Q: What does hybrid DFT (HSE06) give for LaZnCd (P63/mmc)?
A: The calculated band gap is 0.0 eV.

Q: What does SCAN0 give for Li2MgH4 (I4/mmm)?
A: The calculated band gap is 4.4 eV.

Task: estimate the HISS+SOC result for PtCoSi (P4/nmm).
Answer: calculated band gap 0.0 eV

Q: What does hybrid DFT (HSE06) give for Sr2NiAl2Ga (P-6m2) (on the lattice of Sr2PdAl2Ga)?
A: The calculated band gap is 0.0 eV.

Q: What does optPBE-vdW give for MgHg$_{2}$Zn$_{3}$O$_{6}$ (#156)?
A: The calculated band gap is 0.0 eV.

Task: estimate the hybrid DFT (HSE06) result for CsLiZrBr$_{4}$Cl$_{2}$ (#5).
Answer: calculated band gap 4.2 eV

Task: estimate the HSE12+SOC result for Lu$_{2}$OSeF$_{2}$ (#166) ((11$\bar{2}$0)-plane biaxial strain: +1%).
Answer: calculated band gap 3.9 eV

Task: estimate the DD-RSH-CAM result for Ga$_{3}$AlN$_{4}$ (#121) (under biaxial strain of +2.4% in the (001) plane, other dimensions fixed).
Answer: calculated band gap 3.6 eV
As measured, Ga3AlN4 (alloy, P63mc) has a band gap of 3.95 eV (film, 106 nm, 300 K, spectroscopic ellipsometry).

Q: What does rVV10 give for Ge$_{4}$S$_{7}$O (#8)?
A: The calculated band gap is 0.3 eV.

Task: estimate the PBEsol+D3 result for ZnS (#156).
Answer: calculated band gap 2.0 eV
As measured, ZnS (zincblende, F-43m) has a band gap of 3.85 eV (19 K, measured value quoted from literature).

Task: estimate the hybrid DFT (HSE06) result for Cs$_{2}$AgTlF$_{6}$ (#225).
Answer: calculated band gap 2.3 eV

Task: estimate the hybrid DFT (HSE06) result for AlSbO$_{4}$ (#152).
Answer: calculated band gap 4.7 eV

Task: estimate the TM result for ScGa5N6 (P3m1).
Answer: calculated band gap 2.0 eV

Q: What does DD-RSH-CAM give for InPS4 (I-4)?
A: The calculated band gap is 4.0 eV.
In the lab, it shows a band gap of 3.44 eV.

Q: What does hybrid DFT (HSE06) give for CsMgAgS2 (Cmme) (-3% biaxial strain in the (010) plane)?
A: The calculated band gap is 3.2 eV.

Q: What does DFT (PBEsol) give for PtPdSn$_{4}$ (#123)?
A: The calculated band gap is 0.0 eV.